Within r2SCAN, PdGeS in #29 is found to have a compression modulus of 118 GPa. baghdadite (Ca3ZrSi2O9) was studied in r2SCAN, where its compression modulus equals 114 GPa. Experiment gives LaVO4 (P21/c) a bulk modulus of 99 GPa (equation of state). Within r2SCAN, LaVO4 in #14 is found to have a compression modulus of 105 GPa. Within r2SCAN+rVV10, NaRhSe2 in #164 is found to have a compression modulus of 65 GPa. Within r2SCAN, LaCuS3 in #4 is found to have a compression modulus of 69 GPa. Fe3ZnC in R-3m was studied in r2SCAN, where its compression modulus equals 161 GPa. Within r2SCAN+rVV10, AgCd2GaTe2S2 in #8 is found to have a compression modulus of 36 GPa. Sc7Hf16TiN16 in Fmmm was studied in r2SCAN, where its compression modulus equals 182 GPa. Within r2SCAN, Sr3Ag4Sn4 in #71 is found to have a compression modulus of 49 GPa. Zr3AlN in #63 was studied in PBEsol, where its compression modulus equals 143 GPa. YB in #166 was studied in r2SCAN+D4, where its compression modulus equals 84 GPa. Within r2SCAN+rVV10, Ba4In2Te2S5 in P4/mbm is found to have a compression modulus of 39 GPa. When InSe (3-layer polytype, R3m) is measured, the bulk modulus is 35 GPa (ultrasonic measurement). Within LDA, β-InSe is found to have a compression modulus of 30 GPa. Within r2SCAN, Ho2Ni2In in P4/mbm is found to have a compression modulus of 92 GPa. Cu3BeS4 in #121 was studied in r2SCAN, where its compression modulus equals 92 GPa. Within r2SCAN+rVV10, K3GaV2O8 in #164 is found to have a compression modulus of 67 GPa. Within PBEsol, Ni5B2 in #15 is found to have a compression modulus of 256 GPa. Within r2SCAN, ordered Li2Mg0.5Hg0.5 in #11 is found to have a compression modulus of 25 GPa. Within r2SCAN+rVV10, Bi3AlS6 in #11 is found to have a compression modulus of 25 GPa. Within LDA, Pt2CuSn in #139 is found to have a compression modulus of 218 GPa. Al2CrF9 in #164 was studied in r2SCAN+U, where its compression modulus equals 132 GPa. Within LDA, tetragonal Pt2Si is found to have a compression modulus of 243 GPa. In experiments on Co4Ta2O9 (P-3c1), the bulk modulus is 170.6 GPa (equation-of-state fit to high-pressure cell volumes). Co4Ta2O9 in P-3c1 was studied in r2SCAN, where its compression modulus equals 182 GPa. Li3MgMnN3 in #148 was studied in r2SCAN, where its compression modulus equals 91 GPa. Within r2SCAN, CsCl-type FeRh is found to have a compression modulus of 215 GPa. Within r2SCAN, Cu4Zn3Ga2 in #123 is found to have a compression modulus of 118 GPa. Within r2SCAN, ScTi2Co3 in P4/mmm is found to have a compression modulus of 141 GPa. hexagonal Laves phase MgCo2 was studied in r2SCAN, where its compression modulus equals 124 GPa. Within r2SCAN, InRuO4 in I41md is found to have a compression modulus of 198 GPa. Within r2SCAN+rVV10, Ba2S3 in #109 is found to have a compression modulus of 40 GPa. Within PBEsol, Sm2CoGa8 in #123 is found to have a compression modulus of 86 GPa. Within r2SCAN, HfPt2Ag in Pmmn is found to have a compression modulus of 198 GPa.